DFT results

r²SCAN gives t-ZrO2 (+2% uniaxial strain parallel to [001]) a volume per atom of 11 A^3/atom. Measurements on unstrained ZrO2 (P42/nmc) find a volume of 11.13 Å³/atom (diffraction). LDA predicts that Ti2Pt2GeSi (space group R3m) has a ΔHf of -1.0 eV/atom. EAM (force field) predicts that MoSi2-type Au2Al ((001) biaxial strain, ε = +1%) has a volume per atom of 17 A^3/atom. HISS predicts that rhombohedral AgCuBr6 (space group R-3) (remark: doubtful: a missing or small moment may come from starting with too little spin, or none) has a density of states within about 0.2 eV of the Fermi energy of 0.447 states/eV per atom. GGA-PBEsol predicts that Mg4YSc3Ir2 (space group Amm2) (-2.25% biaxial strain in the (010) plane, other dimensions held) has a lowest optical phonon frequency at Γ (imaginary shown as negative) of 98.37 cm⁻¹. GGA-PBEsol gives trigonal MgAgInSn (space group P3m1) a bulk modulus B0 of 51 GPa. DD-r²SCANH+SOC predicts that monoclinic NaSbOCl4 (space group C2/m) has a calculated Eg (direct) of 3.715 eV. GGA-PBEsol predicts that hexagonal PdNi5 (space group P-6m2) has a C13 of 149.4 GPa, a C33 of 355.8 GPa, a C44 of 57.28 GPa, a highest spin magnetic moment among all atomic sites of 0.728 Bohr magnetons, a VRH Poisson's ratio of 0.343 and a vL (polycrystal) of 5.718 km s⁻¹. HSE predicts that rhombohedral Pb4SnTe5 (space group R-3m) ((0001) biaxial strain, ε = -3%) has a calculated band-gap energy of 0.4 eV. In experiments on Pb0.8Sn0.2Te (alloy, Fm-3m), the band gap is 0.21 eV (300 K, p-type, electrolyte contact, near-surface region, capacitance-voltage extrapolation). HSE06+D3(BJ) predicts that rhombohedral TiMoS4 (space group R3m) has a density of states within about 0.2 eV of the Fermi energy of 0.153 states/eV per atom, a G_VRH of 42.18 GPa, a polycrystalline Young's modulus (Hill) of 103.7 GPa, a C11 of 219.0 GPa, a C12 of 66.61 GPa and a C13 of 13.10 GPa. HSE gives BaLaIr (space group P3m1) an elastic-constant Debye temperature TD of 113.4 K. GGA-PBEsol gives triclinic La3YS8 (space group P1) a static relative permittivity of 15. HSE predicts that rhombohedral BaPt2In (space group R-3m) (remark: without LO-TO splitting) has a maximum zone-center phonon frequency (no LO-TO splitting) of 181 cm⁻¹. PBEsol+U predicts that rhombohedral SrLa2TiO6 (space group R-3) (remark: doubtful) has an effective mass of electrons of 1.86 mₑ. HSE03 gives Hf4Ti4BiAsSb2 (space group Amm2) (remark: doubtful: the cell and its end members may not have kept one structure) a formation energy referenced to the I4mm phases of Hf2Ti2BiSb and Hf2Ti2AsSb of 26.92 meV per atom. HSE gives trigonal Zn8SeTe7 (space group P3m1) ((10-10) biaxial strain, ε = -1%) a volume per atom of 28 A^3/atom. GGA-PBEsol gives rhombohedral YGa3N4 (space group R3m) (remark: without LO-TO splitting) a maximum zone-center phonon frequency (no LO-TO splitting) of 719 cm⁻¹. r²SCAN+D4 gives orthorhombic BaSrO4 (space group Cmmm) ((100) biaxial strain, ε = +0.5%) a total energy per atom referenced to zero strain of 0.409 meV per atom and a mean in-plane stress (negative in compression) of 0.841 GPa. BEEF-vdW predicts that tetragonal Hf3VC2N2 (space group P4mm) (remark: doubtful: the cell isn't fully relaxed) has a volume per atom of 12 A^3/atom. optPBE-vdW gives ZrTiPd (space group P4/nmm) (-1.6% biaxial strain in the (001) plane) a volume per atom of 18 A^3/atom. PET-OMAD-S (machine-learned potential) gives rhombohedral BaPdZn2 (space group R-3m) a volume per atom of 23 A^3/atom. HSE predicts that cubic ScAlRh2 (space group Fm-3m) has a lowest optical phonon frequency at Γ (imaginary shown as negative) of 199.3 cm⁻¹. GFN1-xTB (tight binding) predicts that Pb5Se4Te (space group R-3m) (+1% biaxial strain in the (0001) plane) (remark: without LO-TO splitting) has a maximum zone-center phonon frequency (no LO-TO splitting) of 189 cm⁻¹. SevenNet-0 (machine-learned potential) gives tetragonal CaNiSi3 (space group I4mm) a lowest optical phonon frequency at Γ (imaginary shown as negative) of 91.25 cm⁻¹. PBEsol+SOC gives tetragonal KGaSe2 (space group I-42d) a calculated band-gap energy of 1.7 eV. MACE-MPA-0 (machine-learned potential) gives tetragonal Y2PtNi (space group P4/mmm) a lowest optical phonon frequency at Γ (imaginary shown as negative) of 75.18 cm⁻¹. LDA gives orthorhombic HfMo (space group Cmm2) a density of states within about 0.2 eV of the Fermi energy of 1.101 states/eV per atom. r²SCAN predicts that CdZn5S4Te2 (space group P3m1) (remark: without LO-TO splitting) has a maximum zone-center phonon frequency (no LO-TO splitting) of 331 cm⁻¹. SCAN0 gives monoclinic Mg3ZnO4 (space group C2/m) ((010) biaxial strain, ε = -1.6%) a calculated Eg (direct) of 6.981 eV. HSE gives orthorhombic Mg2Hg2S3Te (space group Cmmm) a ΔHf of -0.7 eV/atom. r²SCAN gives tetragonal Zr4Ta4HgAu3 (space group I4mm) a lowest optical phonon frequency at Γ (imaginary shown as negative) of 59.29 cm⁻¹. GGA-PBEsol predicts that InGa2AlP4 (space group P-42m) has a lowest optical phonon frequency at Γ (imaginary shown as negative) of 78.23 cm⁻¹, a mean κ_lat (T = 300 K) of 40.65 W m⁻¹ K⁻¹, an in-plane (⊥ c) lattice thermal conductivity at room temperature of 39.71 W m⁻¹ K⁻¹, a lattice thermal conductivity in the c direction at room temperature of 42.55 W m⁻¹ K⁻¹ and an average κL at room temperature (isotopically pure) of 41.47 W m⁻¹ K⁻¹.